Simulation summary

| compound | symmetry | theory | cell volume per atom [Å³/atom] | experiment |
|---|---|---|---|---|
| BaFeO3 | I4/mmm, tetragonal | r2SCAN meta-GGA | 12.4 | BaFeO3 (R3m): volume 13.08 Å³/atom (293 K, diffraction) |
| BiMgSe2 | R-3m, rhombohedral | r2SCAN+rVV10 | 25.8 | - |
| Sc4N3 | C2/m, monoclinic | r2SCAN meta-GGA | 13.3 | - |
| ZnGaGeN3 | Pna21, orthorhombic | HSE06 hybrid DFT | 11.4 | - |
| BeSiF6 | R-3 | r2SCAN meta-GGA | 9.2 | - |
| CsInWO4Br2 | C2/m, monoclinic | HSE06 hybrid DFT | 25.2 | - |
| Ag2CuO4 | P-1, triclinic | r2SCAN+U | 13.7 | - |
| Ba4Sr4PbFe4Hf2O16Br6 | Pmna, orthorhombic | r2SCAN+U | 18.5 | - |
| As2TeSe2 | R-3m, rhombohedral | HSE06+D3 | 22.9 | - |
| Co2RhTe4 | Fd-3m, cubic | r2SCAN meta-GGA | 21.7 | - |
| ZrRhAs | F-43m | DFT (PBEsol) | 18.3 | - |
| AgPbZrNbO6 | R3, rhombohedral | r2SCAN meta-GGA | 13.3 | - |